* Ba2SnTiO6 (Amm2): DFT (PBEsol) lattice constant a 8.036 Å, lattice constant b 5.768 Å, lattice constant c 5.792 Å, density 6.645 g/cm³, mean distance to the nearest neighbour 2.118 Å
* Ge4SSe2Te (Pm), -0.75% uniaxial strain along [010]: rev-vdW-DF2 lattice constant a 4.500 Å, lattice constant b 3.890 Å, lattice constant c 11.01 Å, density 5.242 g/cm³, mean distance to the nearest neighbour 2.562 Å, shortest distance from S to its first shell of neighbours 2.438 Å
* rutile SnO2 (P42/mnm), +1.6% biaxial strain in the (001) plane: DFT (PBEsol) lattice constant a 4.849 Å, lattice constant c 3.182 Å, density 6.688 g/cm³, mean distance to the nearest neighbour 2.073 Å, shortest distance from Sn to its first shell of neighbours 2.073 Å, longest distance from Sn to its first shell of neighbours 2.101 Å; vs expt.: unstrained SnO2 (cassiterite, P42/mnm): density 6.95 g/cm³ (single crystal); unstrained SnO2 (tetragonal, P42/mnm): a = 4.747, c = 3.191 Å
* ScTaO4 (P-4m2), at 4.5 GPa: DFT (PBEsol) lattice constant a 3.465 Å, lattice constant c 5.078 Å, density 7.896 g/cm³, mean distance to the nearest neighbour 2.011 Å, shortest distance from Ta to its first shell of neighbours 1.978 Å, longest distance from Ta to its first shell of neighbours 1.978 Å
* Ge3Sn2SiN8 (Pm), +2% uniaxial strain along [100]: DFT (PBEsol) lattice constant a 8.334 Å, lattice constant b 3.148 Å, lattice constant c 8.232 Å, density 5.253 g/cm³, mean distance to the nearest neighbour 1.837 Å, shortest distance from Ge to its first shell of neighbours 1.828 Å
* Pd2PtCo3O6 (C2/m), -0.75% biaxial strain in the (010) plane: DFT (PBEsol) lattice constant a 11.80 Å, lattice constant b 2.828 Å, lattice constant c 8.711 Å, density 9.417 g/cm³, mean distance to the nearest neighbour 1.900 Å, shortest distance from Co to its first shell of neighbours 1.873 Å
* HfGeO4 (P2/c): DFT (PBE) (remark: doubtful) lattice constant a 4.807 Å, lattice constant b 5.325 Å, β of the conventional cell 96.73 °
* GeSi5 (Imm2), at 2 GPa: DFT (PBEsol) lattice constant a 3.847 Å, lattice constant b 11.54 Å, lattice constant c 5.439 Å, density 2.931 g/cm³, mean distance to the nearest neighbour 2.345 Å
* Al2Ga4P3As3 (P1), -2% uniaxial strain along [010]: DFT (r2SCAN) lattice constant a 6.814 Å, lattice constant b 6.680 Å, lattice constant c 6.845 Å, density 4.223 g/cm³, mean distance to the nearest neighbour 2.377 Å, shortest distance from As to its first shell of neighbours 2.409 Å
* CrNbS2Se2 (P2/m), +1.2% uniaxial strain along [010]: rev-vdW-DF2 lattice constant a 5.787 Å, lattice constant b 3.440 Å, lattice constant c 5.931 Å, density 5.163 g/cm³, mean distance to the nearest neighbour 2.434 Å, shortest distance from Se to its first shell of neighbours 2.509 Å
* GeBi2Sb2Te7 (P3m1): rev-vdW-DF2 lattice constant a 4.346 Å, lattice constant c 23.82 Å, density 6.935 g/cm³, mean distance to the nearest neighbour 3.055 Å, shortest distance from Sb to its first shell of neighbours 3.032 Å, longest distance from Sb to its first shell of neighbours 3.199 Å
* AlVN2H (P-6m2), +2% biaxial strain in the (0001) plane: DFT (PBEsol) lattice constant a 2.967 Å, lattice constant c 5.984 Å, density 3.894 g/cm³, mean distance to the nearest neighbour 1.839 Å, shortest distance from V to its first shell of neighbours 2.055 Å, longest distance from V to its first shell of neighbours 2.055 Å
* Sn3Si (P3m1), -0.75% uniaxial strain along [0001]: DFT (PBEsol) lattice constant a 4.415 Å, lattice constant c 7.249 Å, density 5.215 g/cm³, mean distance to the nearest neighbour 2.655 Å, shortest distance from Si to its first shell of neighbours 2.598 Å, longest distance from Si to its first shell of neighbours 2.664 Å
* ZrTi3O8 (Cm), +2.4% biaxial strain in the (100) plane: DFT (PBE) lattice constant a 12.32 Å, lattice constant b 3.915 Å, lattice constant c 6.905 Å, density 3.801 g/cm³, mean distance to the nearest neighbour 1.894 Å, shortest distance from O to its first shell of neighbours 1.784 Å
* Al5P3As2 (R3m): DFT (PBE) lattice constant a 3.956 Å, lattice constant c 48.45 Å, density 2.865 g/cm³, mean distance to the nearest neighbour 2.403 Å
* BaSrZrTiO6 (Pmm2), +1.5% uniaxial strain along [001]: DFT (PBE) lattice constant a 5.737 Å, lattice constant b 5.744 Å, lattice constant c 4.273 Å, density 5.426 g/cm³, mean distance to the nearest neighbour 2.122 Å, shortest distance from Ba to its first shell of neighbours 2.852 Å
* TaNbSi4 (P2): DFT (r2SCAN) lattice constant a 4.789 Å, lattice constant b 8.291 Å, lattice constant c 6.565 Å, density 7.380 g/cm³, mean distance to the nearest neighbour 2.569 Å, β of the conventional cell 90.00 °
* PbSi7C8 (P3m1): DFT (PBEsol) lattice constant a 3.148 Å, lattice constant c 20.83 Å, density 4.643 g/cm³, mean distance to the nearest neighbour 1.899 Å, shortest distance from Pb to its first shell of neighbours 2.116 Å, longest distance from Pb to its first shell of neighbours 2.285 Å
* BaSrO2 (P4/mmm): DFT (PBE) lattice constant a 3.844 Å, lattice constant c 5.429 Å, density 5.320 g/cm³, mean distance to the nearest neighbour 2.714 Å
* inverse spinel MgGa2O4 (Imma), +2.25% uniaxial strain along [001]: DFT (PBEsol) lattice constant a 5.780 Å, lattice constant b 5.874 Å, lattice constant c 8.443 Å, density 5.277 g/cm³, mean distance to the nearest neighbour 1.918 Å, shortest distance from Mg to its first shell of neighbours 2.033 Å; vs expt.: unstrained MgGa2O4 (spinel, Fd-3m): density 5.298 g/cm³ (X-ray density)
* Li3Ge (Fm-3m): DFT (PBEsol) (remark: doubtful) lattice constant a 6.158 Å, mean distance to the nearest neighbour 2.667 Å
* orthorhombic TiNiSi (Pnma), -3% uniaxial strain along [010]: DFT (PBE) lattice constant a 6.225 Å, lattice constant b 3.554 Å, lattice constant c 7.096 Å, density 5.697 g/cm³, mean distance to the nearest neighbour 2.382 Å, shortest distance from Si to its first shell of neighbours 2.289 Å; vs expt.: TiNiSi (Pnma): a = 6.139 Å (powder, Guinier X-ray diffraction, on the paper's own axes)
* fcc Au: DFT (r2SCAN) lattice constant a 4.127 Å, density 18.61 g/cm³, mean distance to the nearest neighbour 2.918 Å; vs expt.: a = 4.078 Å (fcc), density 19.3 g/cm³ (pure)
* NbWSe3Te (P3m1): r2SCAN+D3(BJ) lattice constant a 3.438 Å, lattice constant c 13.13 Å, density 7.924 g/cm³, mean distance to the nearest neighbour 2.597 Å, shortest distance from W to its first shell of neighbours 2.545 Å, longest distance from W to its first shell of neighbours 2.717 Å